Calculations on orthorhombic Cs2LiSb [Cmcm] with HSE06 hybrid DFT yield a calculated VBM–CBM gap of 1.5 eV.
Calculations on the neutral V(Au) defect (site 1 of 2) in tetragonal Pd12Au3Sb [P4/mmm] (32 atoms per supercell) with r2SCAN meta-GGA yield an electronic density of states near the Fermi level (within about 0.4 eV) of 0.977 states/eV per atom.
With DFT (PBEsol), we obtain for hexagonal LaIrSb [P-62m] an electronic density of states near the Fermi level (within about 0.2 eV) of 0.603 states/eV per atom, a Hill shear modulus of 43.34 GPa, an aggregate Young's modulus Y (VRH) of 115.9 GPa, a second-order elastic constant C11 of 167.2 GPa, a second-order elastic constant C12 of 82.31 GPa and a second-order elastic constant C13 of 99.50 GPa.
Calculations on tetragonal LaY2Pd9 [P4/mmm] with DFT (PBEsol) yield an electronic density of states near the Fermi level (within about 0.4 eV) of 0.542 states/eV per atom.
With DFT (PBEsol), we obtain for the neutral Mg(Ca) defect in trigonal CaMg2PBi [P3m1] (supercell size: 45 atoms, reference: pure elements) an energy of formation of 1.8 eV.
With HSE06 hybrid DFT, we obtain for the Rh(Si) defect in chalcopyrite-type zinc silicon diphosphide (dopant: Rh, 25%) (remark: doubtful) a calculated largest energy gap near the Fermi level of 0.228 eV. Experiment gives undoped ZnSiP2 (chalcopyrite, I-42d) a band gap of 2.07 eV.
Calculations on the (100) surface of BaDy2NiO5 [Immm] (5.6 Å film) with PBEsol+DMFT (remark: 4f levels left out) yield a calculated VBM–CBM gap of 2.2 eV.
Calculations on cubic ZrS2 (zirconium disulphide) [Fd-3m] with PET-OMAD-S (machine-learned potential) yield a bulk modulus B0 of 43 GPa. In experiments on ZrS2 (P-3m1), the bulk modulus is 32.7 GPa (powder, synchrotron XRD without pressure medium).
With DFT (PBEsol), we obtain for tetragonal CaCo2BP [I4mm] a lattice parameter a of 3.593 angstrom, a unit cell dimension c of 10.04 angstrom, a ρ of 5.116 g cm⁻³, a mean NN distance of 2.212 angstrom and a minimum interatomic distance of 1.995 angstrom.
With r2SCAN meta-GGA, we obtain for Cd substituting for Si (site 3 of 7) in 21R-SiC [R3m] (4.76% Cd) a total spin magnetic moment of the cell of 2 μ_B and a max. atomic spin moment ms of 0.311 μ_B.
With HSE06 hybrid DFT, we obtain for the (0001) face of hexagonal VIr3 [P63/mmc] (8.6 Å thick film) an electronic density of states near the Fermi level (within about 0.2 eV) of 0.447 states/eV per atom.
Calculations on the neutral S(Se) defect in tetragonal ordered ScSe0.8S0.2 [I4/m] (30 atoms per supercell) with HSE06 hybrid DFT (remark: doubtful: the average over energy may be far from the value at the Fermi level itself, and can even change the other way) yield an electronic density of states near the Fermi level (within about 0.4 eV) of 0.353 states/eV per atom.
Calculations on the Al(B) defect in hexagonal CaNi4B [P6/mmm] (1 in every 6 substituted) with PET-OMAD-S (machine-learned potential) yield an energy of substitution of 1.2 eV.
Calculations on the (010) face of monoclinic YO2 [C2/m] (5.6 Å thick film) with HSE06 hybrid DFT yield a calculated smallest valence-to-conduction band gap at the same k-point of 3.521 eV.
With r2SCAN meta-GGA, we obtain for the (100) face of tetragonal SrCoRuGe2 [I-4m2] (4.1 Å thick film) a mean NN distance of 2.541 angstrom, a distance between the top and bottom atomic planes of the slab of 2.997 angstrom and a minimum interatomic distance of 2.411 angstrom.
With HSE06 hybrid DFT, we obtain for the (10-10) surface of La2PdAl6 [P-3m1] (21.0 Å film) (remark: doubtful: it includes the strain energy of another functional's geometry) a surface energy per unit area of 1.0 J m⁻².
With r2SCAN+SOC, we obtain for the neutral V(Sr) defect in tetragonal Sr2CaPt4Ga3 [P-4m2] (supercell size: 30 atoms, reference: pure elements) (remark: doubtful: it includes the strain energy of another functional's geometry) an energy of formation of 2.8 eV.
Calculations on the (001) surface of BaRhIn2 [Cmcm] (8.0 Å film) with r2SCAN meta-GGA yield a surface energy per unit area of 0.8 J m⁻².
With DFT (PBEsol), we obtain for the (100) face of tetragonal BaIr2BAs [I4mm] (6.0 Å thick film) (remark: doubtful) an electronic density of states near the Fermi level (within about 0.2 eV) of 0.480 states/eV per atom.
With DFT (PBEsol), we obtain for the (110) face of cubic VRuCoGa [F-43m] (4.1 Å thick film) a surface energy per unit area of 2.1 J m⁻².
Calculations on the (11-20) face of trigonal SrMgAu2Ge2 [P-3m1] (11.1 Å thick film) with HSE06 hybrid DFT (remark: doubtful: it includes the strain energy of another functional's geometry) yield a surface energy per unit area of 0.9 J m⁻².
Calculations on monoclinic Mg3Au2Ge4 [C2/m] with r2SCAN meta-GGA (remark: doubtful: it includes the strain energy of another functional's geometry) yield a ΔHf of -0.2 eV atom⁻¹.
Calculations on tetragonal WCo2Ni [I-4m2] with SevenNet-0 (machine-learned potential) yield a lowest optical phonon frequency at Γ (imaginary shown as negative) of 130.6 cm-1.
Calculations on PdPt5Cu4 [P2/m] with HSE06 hybrid DFT (remark: doubtful: the k-mesh, or the interpolation on it, may be too coarse) yield an electronic density of states near the Fermi level (within about 0.4 eV) of 0.557 states/eV per atom.